formula; symmetry; case; theory; remark; result; experiment
cubic ordered GaAs0.75P0.25; P-43m; Zn incorporated on the Ga sublattice; the study of a defect (r2SCAN, against HSE06's band edges); -; dopant defect formation energy with EF at the centre of the gap -0.22 eV; -
monoclinic Hf5ScN5; C2/m; single magnesium impurity atom; DFT (r2SCAN); -; "solution energy of Mg on the Hf site 0.85 eV; enthalpy of solution of Mg substituting for Hf at the solubility limit 0.85 eV; relaxation volume of Mg on the Hf site -1.5 Å³"; -
tetragonal Pd2Ta5; I4/mmm; (001) slab; PET-MAD, on structures that it relaxed and DFT didn't; on (001), C next to Pd, H to Pd and Ta; co-adsorption energy of neighbouring CH4 fragments from a machine-learning interatomic potential at its own optimised geometries 0.05 eV; -
orthorhombic ZnSr2P2; Cmc2_1; -; HSEsol; -; net spin moment 0.0 Bohr magnetons per atom; -
norsethite BaMgC2O6; R-3c; -; hybrid DFT (HSE06); -; ΔHf -2.2 eV atom⁻¹; formation enthalpy -2351 kJ/mol (298.15 K, temperature dependence of the solubility product)
rhombohedral Ta2Cr2O11; R-3m; -; r2SCAN+U+rVV10; -; density ρ 4.36 g/cm³; -
orthorhombic MoThSi2; Pnma; (010) slab; r2SCAN+rVV10; -; surface energy γ 1.8 J/m2; -
cubic GaNi2O4; Fd-3m; species: H2; DFT (r2SCAN); -; "energy liberated on incorporation of H2 2.39 eV per molecule; first-step H2 uptake by mass 0.22 %"; -